Computed values

Within PET-OMat-S (machine-learned potential), Ti<sub>2</sub>Pt<sub>2</sub>TlSb (No. 122) is found to have a softest optical mode frequency at q = 0 (negative if unstable) of 62.82 1/cm, a mean phonon thermal conductivity κ<sub>ph</sub> at a temperature of 300 K of 8.421 W m⁻¹ K⁻¹, a phonon thermal conductivity perpendicular to the c-axis at 300 K of 8.588 W m⁻¹ K⁻¹, a c-axis phonon thermal conductivity κ<sub>ph</sub> at T = 300 K of 8.088 W m⁻¹ K⁻¹ and a directionally averaged lattice thermal conductivity at 300 K without isotope scattering of 8.523 W m⁻¹ K⁻¹.

Cu<sub>2</sub>TiBr<sub>6</sub> (No. 148) was studied in r2SCAN+rVV10, where its bulk elastic modulus equals 22 GPa.

Within DFT (r2SCAN), La<sub>4</sub>Pt<sub>2</sub>SiGe<sub>5</sub> (No. 42) is found to have a theoretical bandgap energy of 0.00 eV.

Within PET-MAD-S 1.6 (machine-learned potential), TaNbW<sub>4</sub>Mo<sub>2</sub> (No. 115) is found to have an elastic constant C<sub>44</sub> of 99.69 GPa, a VRH Poisson's ratio of 0.287, a longitudinal acoustic velocity (polycrystalline average) of 4.662 km/s, an aggregate shear-wave velocity V<sub>S</sub> of 2.547 km/s and a θ<sub>D</sub>^el of 333.0 K.

Within DFT-PBEsol, W<sub>2</sub>Ir<sub>3</sub>Zn (No. 123) is found to have a theoretical bandgap energy of 0.00 eV.

Within hybrid DFT (HSE06), Ag<sub>2</sub>Ga<sub>2</sub>SSe<sub>3</sub> (No. 5) is found to have a softest optical mode frequency at q = 0 (negative if unstable) of 31.28 1/cm.

CsF<sub>3</sub> (No. 166) was studied in DFT (r2SCAN), where its theoretical E<sub>g</sub> (direct) equals 2.748 eV.

Measurements on unstrained Cu2HgGeS4 (high-temperature orthorhombic, Pmn21) find a band gap of 1.6 eV. stannite Cu<sub>2</sub>HgGeS<sub>4</sub> (No. 121) (+1% equibiaxial strain in (110), other strain components zero) was studied in hybrid DFT (HSE06), where its theoretical E<sub>g</sub> (direct) equals 1.144 eV, its energy relative to the unstrained structure equals 2.036 meV per atom and its mean in-plane stress (negative in compression) equals 1.585 GPa.

In the lab, unstrained ZnS (F-43m) shows a highest zone-centre phonon of 277 cm⁻¹ (Raman scattering at room temperature). ZnS (No. 156) ((10-10) in-plane biaxial strain of +2%) was studied in hybrid DFT (HSE06) (remark: without LO-TO splitting), where its highest-frequency Γ mode without LO–TO splitting equals 334 1/cm.

Within PET-OMat-S (machine-learned potential), Sc<sub>4</sub>Ti<sub>2</sub>MgZnN<sub>2</sub> (No. 139) is found to have a volume of 16.5 Å³ per atom.

Within r2SCAN+rVV10, Ba<sub>2</sub>RhPd (No. 160) (under uniaxial strain of +1.5% in the [1-100] direction) is found to have an electronic density of states near the Fermi level (within about 0.2 eV) of 0.568 states/eV per atom, an average band velocity magnitude at E<sub>F</sub> of 2.964 10⁵ m/s, an energy relative to the unstrained structure of 1.238 meV per atom and a stress along the uniaxial loading direction (positive for tension) of 0.700 GPa.

MgSn<sub>5</sub> (No. 189) was studied in optB88-vdW, where its volume equals 28.8 Å³ per atom.

Zn<sub>2</sub>GeSiN<sub>4</sub> (No. 121) (-3% axial strain along [001] at fixed cross-section) was studied in DFT (r2SCAN), where its average nearest-neighbor distance ⟨d<sub>NN</sub>⟩ equals 1.823 Å, its minimum first-shell distance around Si equals 1.748 Å and its largest Si–ligand distance in the first coordination shell equals 1.748 Å.

ordered Rb<sub>0.6</sub>Na<sub>0.4</sub>I (No. 71) was studied in r2SCAN+D3(BJ)-ATM, where its electron effective mass equals 0.31 m0.

Ru<sub>2</sub>O<sub>2</sub>IBr<sub>3</sub> (No. 1) (constrained to the Nb<sub>2</sub>O<sub>2</sub>IBr<sub>3</sub> lattice) was studied in optB88-vdW, where its electronic density of states near the Fermi level (within about 0.2 eV) equals 0.526 states/eV per atom.

Ga<sub>5</sub>N<sub>2</sub>As<sub>2</sub>Sb (No. 160) ((0001) in-plane biaxial strain of +2%) was studied in optB88-vdW, where its theoretical bandgap energy equals 0.00 eV.

Within BEEF-vdW, HfNb<sub>2</sub>C<sub>3</sub> (No. 164) is found to have a theoretical bandgap energy of 0.00 eV.

WRe<sub>3</sub>S<sub>6</sub>Te<sub>2</sub> (No. 156) was studied in optB86b-vdW, where its electronic density of states near the Fermi level (within about 0.4 eV) equals 0.595 states/eV per atom, its spin polarization P close to the Fermi level equals 5.84 % and its maximum site-projected spin moment equals 0.293 Bohr magnetons.

Cs<sub>2</sub>KMoCl<sub>6</sub> (No. 225) was studied in hybrid DFT (HSE06), where its volume equals 32.5 Å³ per atom.

Within r2SCAN+rVV10+SOC, MgZnC<sub>4</sub>N<sub>4</sub>S<sub>4</sub> (No. 82) (remark: doubtful: it relaxed to a cell whose proportions differ from the given one's by over 8%) is found to have a theoretical E<sub>g</sub> (direct) of 4.258 eV.

Rb<sub>2</sub>H<sub>2</sub>S (No. 15) was studied in DFT (r2SCAN), where its ε(0) equals 8.3.

Ta<sub>2</sub>NiIrPt<sub>2</sub>Zn<sub>2</sub> (No. 21) ((001) in-plane biaxial strain of +1.6%) was studied in rev-vdW-DF2, where its electronic density of states near the Fermi level (within about 0.2 eV) equals 0.626 states/eV per atom.

Within HISS, CaCu<sub>2</sub>SiP (No. 107) is found to have a volume of 15.8 Å³ per atom.

InAlBAs3 (Pmn2_1, #31) was studied in DFT (r2SCAN), where its E<sub>form</sub> equals -0.20 eV atom⁻¹.

Within r2SCAN+D3(BJ), SrRuTeO6 (P312) (at 20 GPa) is found to have a net spin moment of 0.22 μ_B/atom.

Within DFT (LDA), Ir<sub>2</sub>Pt (No. 71) is found to have an electronic density of states near the Fermi level (within about 0.2 eV) of 1.178 states/eV per atom and an average band velocity magnitude at E<sub>F</sub> of 4.716 10⁵ m/s.

Measurements on CdF2 (Fm-3m) find a band gap of 8.0 eV (approximate value). fluorite CdF2 (Fm-3m) was studied in TASK, where its theoretical bandgap energy equals 5.43 eV.

Within DFT (r2SCAN), Al<sub>3</sub>TaO<sub>7</sub> (No. 20) is found to have a ρ<sub>calc</sub> of 5.626 g/cm3, an average nearest-neighbor distance ⟨d<sub>NN</sub>⟩ of 1.868 Å, an a of 7.296 Å, a lattice parameter b of 9.507 Å, a length of lattice vector c of 6.364 Å and an average first-shell bond length around the Al site of 2.100 Å.

YScB<sub>4</sub> (No. 191) was studied in DFT-PBEsol, where its electronic density of states near the Fermi level (within about 0.2 eV) equals 0.318 states/eV per atom, its G<sub>VRH</sub> equals 180.6 GPa, its E<sub>Hill</sub> equals 408.7 GPa, its elastic constant C<sub>11</sub> equals 441.3 GPa, its elastic constant C<sub>12</sub> equals 40.97 GPa and its elastic constant C<sub>13</sub> equals 84.44 GPa.

CsRbLi<sub>2</sub>HfSe<sub>4</sub> (No. 3) was studied in r2SCAN+rVV10+SOC, where its theoretical bandgap energy equals 3.02 eV.

Rb<sub>2</sub>HfClBr<sub>5</sub> (No. 107) was studied in r2SCAN+D3(BJ) (remark: doubtful), where its m<sub>h</sub>* (harmonic average over directions) equals 1.076 m0.

Experimentally, Li2ZrO3 (C2/c) has a formation enthalpy of -1762 kJ/mol, or -3.044 eV/atom (298 K, Kubaschewski's thermochemical tables). Li<sub>2</sub>ZrO<sub>3</sub> (No. 65) was studied in DFT (r2SCAN) (remark: doubtful: the cell isn't fully relaxed), where its E<sub>form</sub> equals -3.02 eV atom⁻¹.